Crystal & Symmetry & Case & Method & Remark & Result & experiment \\
\hline
Sr2Au3Ag4 & Fmmm & uniaxial ε_[001] = +1.5%, ε⊥ = 0 & MACE-MPA-0 (machine-learned potential) & - & energy relative to the unstrained structure 1.423 meV per atom; applied uniaxial stress (σ > 0 for tension) 1.321 GPa & - \\
La2O3 & Pnma & (100) in-plane biaxial strain of -1% & PBEsol & - & electron effective mass 0.78 m₀ & - \\
WMnGaC & P-6m2 & - & rev-vdW-DF2 & - & net spin moment 0.34 Bohr magnetons per atom & - \\
ordered CdGe0.5Si0.5N2 & I-42m & - & PET-OMat-S (machine-learned potential) & - & formation energy from the elements -0.17 eV per atom & - \\
SrLi4P2 & Cmmm & - & LDA & - & N(E) within ~0.2 eV of EF 0.141 states/eV per atom & - \\
CaInAlSe4 & I-4 & +2% biaxial strain in (100), no Poisson relaxation & HSE06 & - & calculated VBM–CBM gap 3.13 eV & - \\
CaPdGa & P21/c & - & PBEsol & - & cell volume per atom 20.1 Å3/atom & - \\
Sn3As4 & P-43m & under an applied pressure of 3 GPa & r2SCAN & without LO-TO splitting & ω_max(Γ) 236 cm⁻¹ & - \\
Hf2CoCu3Al2 & P3m1 & under uniaxial strain of +0.8% in the [11-20] direction & r2SCAN & - & mean ε_trans -0.215 % & - \\
POI3 & Pmn21 & +1.5% uniaxial strain along [001], other dimensions held & DD-RSH-CAM & doubtful: the differences between the cells may be largely numerical noise or rounding & calculated VBM–CBM gap 4.44 eV & - \\
Tl2PdF3Br & Amm2 & - & GLLB-SC & doubtful: the differences between the cells may be largely numerical noise or rounding & electron effective mass 1.64 m₀ & - \\
Mo2S2SeTe & - & sheet & MGGAC & doubtful & electron affinity χ 4.64 eV & - \\
MoSe2 & P-6m2 & under an applied pressure of 1 GPa & DD-RSH-CAM & - & calculated lowest direct band-gap energy E_dir 2.061 eV; optical transition energy (median) 4.513 eV & MoSe2 (P63/mmc) at ambient pressure: smallest direct gap 1.54 eV (spectroscopic ellipsometry) \\
ordered GaTe0.5S0.5 & P-3m1 & P-3m1 atomic arrangement with 17% mixed pairs & LDA & doubtful: the gap is so narrow that the bands may be crossed or inverted & calculated VBM–CBM gap 0.03 eV & - \\
GeSc2S4 & Cccm & - & PBEsol & doubtful: it relaxed to a cell whose proportions differ from the given one's by over 8% & calculated VBM–CBM gap 0.68 eV & - \\
MgVF6 & Fm-3m & - & PBEsol & - & calculated VBM–CBM gap 0.00 eV & - \\